PbTa2 (space group Cmcm, #63) | r2SCAN | average volume per atom: 20 Å³/atom
ScIn2N3 (space group Imm2) | r2SCAN | average volume per atom: 15 Å³/atom
AlGa2Ni2 (space group P-3m1, #164) | LDA | average volume per atom: 13 Å³/atom
ordered Cd0.25Hg0.25Zn0.5Te (space group Cm, #8), +1% strain applied along the [100] axis | LDA | average volume per atom: 30 Å³/atom
Ce3Na2RbS6 (space group C2/m, #12) | PBEsol | average volume per atom: 26 Å³/atom
NbSbZr2 (space group Ama2, #40) | SevenNet-0 (machine-learned potential) | average volume per atom: 21 Å³/atom
La4Lu2O9 (space group P-3m1, #164) | PBEsol | average volume per atom: 15 Å³/atom
Cu4S3O (space group I-42m), at 5 GPa | PET-MAD-S 1.6 (machine-learned potential) | average volume per atom: 15 Å³/atom
NiRu5 (space group P-6m2, #187) | PET-OMat-S (machine-learned potential) | average volume per atom: 13 Å³/atom
AlAs2B (space group P-4m2, #115), (100)-plane biaxial strain: -3% | WC | average volume per atom: 17 Å³/atom
Hf2TaNbS4Se4 (space group C2/m) | r2SCAN+D3(BJ) | average volume per atom: 22 Å³/atom
Cu4Pd (space group I4/m, #87), +0.75% strain applied along the [001] axis | HSE12s | average volume per atom: 13 Å³/atom; vs measured: unstrained Cu4Pd (P42/m): volume 12.44 Å³/atom (diffraction)
ZnPbF6 (space group R-3) | r2SCAN | average volume per atom: 14 Å³/atom; vs measured: volume 13.86 Å³/atom (diffraction)
FeNi3 (space group I4/mmm, #139) | SevenNet-l3i5 (machine-learned potential) | average volume per atom: 11 Å³/atom; vs measured: FeNi3 (Pm-3m): volume 11.14 Å³/atom (diffraction)
GaAl2As3 (space group I-4m2), -1.2% biaxial strain in the (110) plane | GFN1-xTB (tight binding) | average volume per atom: 22 Å³/atom
N2RuW (space group P3m1, #156) | PET-MAD-S 1.6 (machine-learned potential) (remark: doubtful: it relaxed to a cell whose proportions differ from the given one's by over 8%) | average volume per atom: 12 Å³/atom